DFT results

When Fe1 Li1 O8 W2 in C2/c, monoclinic is calculated with r2SCAN+rVV10 (remark: not the ground state), the highest spin moment of any atom is 4.032 Bohr magnetons. Experiment gives it an ordered moment of 4.2 μB (monoclinic wolframite-type double tungstate, for Fe, 5 K, neutron powder diffraction).
When CrOF3 in P41 is calculated with LDA, the highest spin moment of any atom is 0.949 Bohr magnetons.
We ran HSE03 on Ca2 O8 Ru3(110) surface in C2/m, monoclinic (14.9 Å film) and found that its highest spin moment of any atom is 1.330 Bohr magnetons.
When a Mo atom occupying a La lattice site (Mo<sub>La</sub>) in delafossite LaCuO<sub>2</sub> in R-3m, rhombohedral (1 in 13) is calculated with HSE06 (remark: doubtful: differences from other cells or methods may come from unequal k-meshes, smearings or other settings), the highest spin moment of any atom is 2.509 Bohr magnetons.
We ran HSE06 on a (110) surface slab of Co1 Ga1 Sc2 (about 9 Å thick, with Ru for the outermost Ga) (remark: doubtful) and found that its highest spin moment of any atom is 1.814 Bohr magnetons.
We ran HISS on Br6 Ge1 Mn2 in C2/m, monoclinic and found that its highest spin moment of any atom is 4.692 Bohr magnetons.
When the (001) surface of silver ferrite (AgFeO<sub>2</sub>) in C2/c, monoclinic (5.0 Å film) is calculated with HISS (remark: doubtful: the run may have ended in a false, metastable or unconverged electronic or spin state), the highest spin moment of any atom is 2.632 Bohr magnetons.
We ran TASK on O4 Ti1 V1(010) surface in P2<sub>1</sub>/m, monoclinic (9.2 Å film) and found that its highest spin moment of any atom is 1.141 Bohr magnetons.
We ran r2SCAN+rVV10 on Cs3MnO3 in P1 and found that its highest spin moment of any atom is 3.172 Bohr magnetons.
When Cr1 F5 S1 Zn1 in P1, triclinic is calculated with r2SCAN+rVV10, the highest spin moment of any atom is 2.532 Bohr magnetons.
When TaMoS2Te2 in P3m1 is calculated with HSE06, the highest spin moment of any atom is 0.440 Bohr magnetons.
We ran HSE06 on a Te atom occupying an I lattice site (Te<sub>I</sub>) (site 1 of 3) in Cs1 I5 Rb4 in Immm, orthorhombic (1 in 15) (remark: doubtful: two programs disagree under PBEsol) and found that its highest spin moment of any atom is 0.811 Bohr magnetons.
When Cd4 Fe1 O1 Se2 Te2 in C2, monoclinic is calculated with SCAN+rVV10, the highest spin moment of any atom is 3.387 Bohr magnetons.
When a Re atom occupying a Ca lattice site (Re<sub>Ca</sub>) in monoclinic CaGe<sub>2</sub>O<sub>5</sub> (16.7% Re) is calculated with DD-RSH-CAM (remark: doubtful: the result may have an error that comes from the set-up or the analysis), the highest spin moment of any atom is 1.828 Bohr magnetons.
When Sn substituting for V in 1T-VS2 in P-3m1 (1 in 9) is calculated with HISS, the highest spin moment of any atom is 1.995 Bohr magnetons.
We ran r2SCAN on Cs1 K2 O4 Os1(100) surface in I-4m2, tetragonal (6.4 Å film) and found that its highest spin moment of any atom is 0.401 Bohr magnetons.